First-principles data

According to DFT (LDA), Na₄OsN₂S (space group P4/mmm, no. 123) (remark: doubtful: it includes the strain energy of another functional's geometry) has an enthalpy of formation of -0.63 eV per atom.

According to rigid-ion Morse (force field), BaSnO₃ (space group Imma, no. 74) (+0.8% [001] uniaxial strain) (remark: doubtful) has an atomic volume of 14.1 Å³ per atom. Experiment gives unstrained BaSnO3 (Pm-3m) a volume of 13.87 Å³/atom (diffraction).

According to DFT (LDA), CuHfN₂ (space group P3m1, no. 156) (-4.5% uniaxial deformation along [0001], cell otherwise fixed) (remark: doubtful) has an axial stress under uniaxial loading (tensile positive) of -19.10 GPa.

At the DFT-PBE level, InAl₅ (space group P2/m, no. 10) (+1.2% [001] uniaxial strain) shows an atomic volume of 18.5 Å³ per atom.

At the revPBE level, CuInO₂ (space group P6₃/mmc, no. 194) shows a lowest zone-center optical phonon frequency (negative if imaginary) of 33.28 cm⁻¹.

At the DFT-PBEsol level, delafossite CuAlO2 (space group R-3m) shows a static εr of 9.5. Experiment gives CuAlO2 (R-3m) a static permittivity of 5.5 (single crystal, along c, polarized infrared reflectance).

According to PBEsol+D3(BJ), RbBr (space group Pm3̄m, no. 221) (+1% (001) biaxial strain) (remark: without LO-TO splitting) has a top zone-centre optical mode of 87 cm⁻¹. Experiment gives RbBr (Fm-3m) a highest zone-centre phonon of 88 cm⁻¹ (film, far-infrared transmission).

At the DFT-PBEsol level, AlGaPAs (space group Pmc2₁, no. 26) (under an applied pressure of 1 GPa) shows an atomic volume of 21.2 Å³ per atom.

At the PET-OMat-S (machine-learned potential) level, GaAl₅PSb₄As (space group Pm, no. 6) (+1.5% (100) biaxial strain) shows an energy relative to the unstrained structure of 4.192 meV per atom and an average in-plane stress (tensile positive) of 1.609 GPa.

At the DFT-PBEsol level, CrMoN2 (space group Pmm2) (+1% biaxial strain in the (001) plane) shows a calculated Eg of 0.00 eV.

At the PBEsol0 level, Si₃Ge₂Sn (space group P3m1, no. 156) (+2.4% (0001) biaxial strain) shows a calculated Eg of 1.00 eV.

At the PET-OMAD-S (machine-learned potential) level, GeSi₄ (space group R3m, no. 160) (-1% [0001] uniaxial strain) shows an atomic volume of 20.4 Å³ per atom.

According to MS2, Ba₂Hf₂Se₃Te₃ (space group P6̄m2, no. 187) (under an applied pressure of 3 GPa) has a calculated Eg of 0.00 eV.

According to PBE+U, Sb2Cr2O7 (space group Fd-3m) has an a-axis lattice constant of 10.26 Å.

According to PET-MAD-S 1.6 (machine-learned potential), In₃GaN₄ (space group Pm, no. 6) has an enthalpy of formation of -0.23 eV per atom.

According to MACE-MPA-0 (machine-learned potential), Ga5AlN3Sb3 (space group Pm) (+2% biaxial strain in the (010) plane) has an energy relative to the unstrained structure of 2.634 meV per atom and an average in-plane stress (tensile positive) of 0.900 GPa.

At the vdW-DF-cx level, Fe6PtAu (space group P4/mmm) shows a density of states within about 0.2 eV of the Fermi energy of 0.996 states/eV per atom, a spin polarization near the Fermi level of -62.68 % and a largest local magnetic moment (spin contribution) of 2.625 μ_B.

At the DFT-PBE level, Hf2ZrTi3H6 (space group Pm) (+2.4% uniaxial strain along [001]) shows an a-axis lattice constant of 5.625 Å, a b of 3.102 Å, a length of lattice vector c of 7.952 Å, a ρ of 7.181 g/cc, a mean nearest-neighbour distance of 1.927 Å and a minimum first-shell distance around H of 1.880 Å.

According to PET-OMAD-S (machine-learned potential), Al2PAs (space group P-4m2) has an enthalpy of formation of -0.49 eV per atom.

According to HSE06@PBE, LiTaS₃ (space group R3c, no. 161) has a calculated smallest direct gap of 1.887 eV.

At the SevenNet-l3i5 (machine-learned potential) level, MnPtNi₆ (space group Fm3̄m, no. 225) (-0.75% [001] uniaxial strain) shows an atomic volume of 11.6 Å³ per atom.

At the DFT-PBE level, InGaO3 (space group Cm) (-3.6% uniaxial strain along [010], other dimensions held) shows a mean nearest-neighbour distance of 1.956 Å and a minimum first-shell distance around O of 1.891 Å.

According to PBE+D3(BJ)-ATM, ScInN₂ (space group P4/mmm, no. 123) has a VRH shear modulus G of 118.9 GPa, an E_Hill of 294.6 GPa, a second-order elastic constant C11 of 372.0 GPa, a second-order elastic constant C12 of 77.49 GPa and a second-order elastic constant C13 of 122.3 GPa.

According to DFT-PBEsol, NbVO₄ (space group I4̄m2, no. 119) (under an applied pressure of 5 GPa) (remark: doubtful) has a largest local magnetic moment (spin contribution) of 1.262 μ_B.